Computed values

DFT (r2SCAN) predicts that Sc2SrS4 (No. 62) has a volume of 21.7 Å³/atom. In experiments on it, the volume is 21.44 Å³/atom (diffraction). r2SCAN+U gives VB2O4 (C2/c) a volume of 8.0 Å³/atom.